{"compound": "spinel CdCr2S4", "space_group": "Fd-3m", "method": "MS2", "net moment [μB per atom]": 0.86, "lab value": "saturation moment per atom = 0.8286 μB (single crystal, 4.5 K, SQUID magnetometry at 1 T)"}
{"compound": "K3Ta2AsS11", "space_group": "Cc, No. 9", "system": "r²SCAN-relaxed geometry", "method": "HSE06 hybrid DFT", "computed least direct gap [eV]": 2.86, "lab value": "optical gap = 2.21 eV (powder, electronic absorption spectroscopy)"}
{"compound": "LaNiO2", "space_group": "P4/mmm, No. 123", "method": "rVV10", "bulk modulus [GPa]": 147}
{"compound": "full-Heusler Ru2TiGe", "method": "rev-vdW-DF2", "volume [Å³ per atom]": 13.8}
{"compound": "iron pyrite (FeS2)", "method": "PBE0", "lattice constant a [Å]": 5.424, "lab value": "a = 5.417 Å (pyrite)"}
{"compound": "wolframite InTaO4", "space_group": "P2/c", "method": "vdW-DF-cx", "lattice constant a [Å]": 4.843, "lattice constant b [Å]": 5.811, "lattice constant c [Å]": 5.171, "cell angle β [degrees]": 91.27, "lab value": "a = 4.826, b = 5.775, c = 5.155 Å (wolframite, powder XRD, on the paper's own axes)"}
{"compound": "dimorphite (As4S3)", "method": "DFT-LDA", "volume [Å³ per atom]": 23.3, "lab value": "volume = 26.08 Å³/atom (diffraction)"}
{"compound": "Pb4FeSb6S14", "space_group": "P21/c", "method": "r2SCAN+D4", "bulk modulus [GPa]": 34}
{"compound": "GaSb-I", "method": "HSEsol", "highest phonon at Γ with LO-TO splitting [cm⁻¹]": 241, "LO phonon at Γ [cm⁻¹]": 241, "lab value": "zone-centre LO phonon = 236 cm⁻¹ (zincblende, 298 K)"}
{"compound": "chalcopyrite CdGeAs2", "space_group": "I-42d, No. 122", "method": "optB86b-vdW", "energy of formation [eV per atom]": -0.06, "lab value": "formation enthalpy = -64.8 kJ/mol"}
{"compound": "Sc5Sn3", "space_group": "P63/mcm, No. 193", "method": "rVV10", "volume [Å³ per atom]": 23.7, "lab value": "volume = 22.85 Å³/atom (diffraction)"}
{"compound": "marcasite-type RuP2", "method": "r2SCANh", "energy of formation [eV per atom]": -0.77}
{"compound": "pyrope (Mg3Al2Si3O12)", "method": "r2SCAN+D4", "energy of formation [eV per atom]": -3.16, "lab value": "formation enthalpy = -6285 kJ/mol (pyrope, 298.15 K)"}
{"compound": "SrSn2Se4", "space_group": "Fdd2, No. 43", "method": "DFT-LDA", "remark": "it relaxed far from the starting structure", "energy of formation [eV per atom]": -0.82}
{"compound": "orthorhombic Ag2CrO4", "system": "r²SCAN-relaxed geometry", "method": "G0W0@HSE06", "computed band gap [eV]": 2.65, "lab value": "band gap = 1.75 eV"}
{"compound": "Cu2O(SO4)", "space_group": "C2/m, No. 12", "method": "SCAN", "volume [Å³ per atom]": 11.8, "lab value": "volume = 11.94 Å³/atom (diffraction)"}
{"compound": "NaYTe4O10", "space_group": "P42/nbc, No. 133", "method": "r2SCAN+D3", "lattice constant a [Å]": 8.923, "lattice constant c [Å]": 13.367, "lab value": "a = 8.934, c = 13.485 Å (298 K, diffraction)"}
{"compound": "NaNO2", "space_group": "Imm2", "method": "r2SCAN meta-GGA", "energy of formation [eV per atom]": -0.93, "lab value": "formation enthalpy = -85.9 kcal/mol (298 K)"}
{"compound": "K3B6O10Br", "space_group": "R3m", "method": "LAK", "volume [Å³ per atom]": 13.0, "lab value": "volume = 13.08 Å³/atom (293 K, diffraction)"}
{"compound": "kesterite Cu2ZnSnS4", "method": "OFR2", "energy of formation [eV per atom]": -0.51, "lab value": "formation enthalpy = -467.6 kJ/mol"}
{"compound": "trirutile NiTa2O6", "method": "HSE06 hybrid DFT", "energy of formation [eV per atom]": -2.65}
{"compound": "α-Bi2O2(SeO3)", "method": "HSE06 hybrid DFT", "electronic permittivity": 4.25}
{"compound": "BaCrO4", "space_group": "Pnma, No. 62", "method": "vdW-DF2", "energy of formation [eV per atom]": -2.78, "lab value": "formation enthalpy = -1446 kJ/mol"}
{"compound": "orthorhombic OsB2", "method": "PBE0", "elastic constant C33 [GPa]": 821, "elastic constant C44 [GPa]": 211, "elastic constant C66 [GPa]": 217}
{"compound": "spinel ZnFe2O4", "space_group": "Fd-3m", "system": "on the r2SCAN+U structure", "method": "G0W0@HSE06", "computed band gap [eV]": 3.71, "lab value": "band gap = 1.9 eV (approximate value)"}
{"compound": "AlB2-type ScB2", "method": "HSE06+D3", "lattice constant a [Å]": 3.103, "lattice constant c [Å]": 3.466, "lab value": "a = 3.146, c = 3.517 Å (AlB2 type)"}
{"compound": "3R-ZrCl2", "method": "DFT (PBEsol)", "volume [Å³ per atom]": 22.4, "lab value": "volume = 21.33 Å³/atom (diffraction)"}
{"compound": "rhombohedral Sb2Te3", "method": "vdW-DF3-opt2", "volume [Å³ per atom]": 32.5, "lab value": "volume = 31.24 Å³/atom (diffraction)"}
{"compound": "KPb2Cl5", "space_group": "P21/c, No. 14", "method": "r2SCAN-L", "remark": "it relaxed far from the starting structure", "energy of formation [eV per atom]": -1.60}
{"compound": "NaCl-type SmTe", "system": "4f electrons treated as valence", "method": "DFT (PBE)", "spin moment of Sm [μB]": 5.77}
{"compound": "hexagonal WC", "method": "revPBE", "lattice constant a [Å]": 2.930, "lattice constant c [Å]": 2.854, "lab value": "a = 2.9, c = 2.8 Å (hexagonal)"}
{"compound": "rock-salt SnTe", "space_group": "Fm-3m", "method": "DFT (PBE)", "volume [Å³ per atom]": 32.9, "lab value": "volume = 31.45 Å³/atom (diffraction)"}